First-principles data

With PET-OMat-S (machine-learned potential), we obtain for Ti2Si3C3Sn2 (space group R3m) (remark: doubtful: it includes the strain energy of another functional's geometry) a ΔE_f of 0.32 eV/atom.
Calculations on Ba₂FeNbO₆ (barium iron niobate) (space group P4/mmm) with r2SCAN meta-GGA (remark: not the ground state; doubtful: it includes the strain energy of another functional's geometry) yield a ΔE_f of -2.82 eV/atom.
With DFT (PBE), we obtain for CuMnS2 (space group R-3m) (remark: not the ground state) a ΔE_f of -0.36 eV/atom.
Calculations on PtPdNi₂Ge₄ (space group Pm) with DFT (PBE) yield a ΔE_f of -0.36 eV/atom.
With PET-OMAD-S (machine-learned potential), we obtain for ordered AlP₀.₇₅As₀.₂₅ (space group Cm) a ΔE_f of -0.53 eV/atom.
Calculations on B2 W₀.₅Mo₀.₅ with DFT (PBE) yield a ΔE_f of -0.01 eV/atom.
Calculations on cubic perovskite potassium niobate with DFT (PBEsol) yield a ΔE_f of -2.71 eV/atom. In experiments on KNbO3 (orthorhombic perovskite, Amm2), the formation enthalpy is -1336 kJ/mol, or -2.769 eV/atom (powder, 298 K, oxide melt solution calorimetry with thermochemical cycle).
Calculations on Mg₂Zn₄S₅Se (space group P3m1) with DFT (PBE) yield a ΔE_f of -0.96 eV/atom.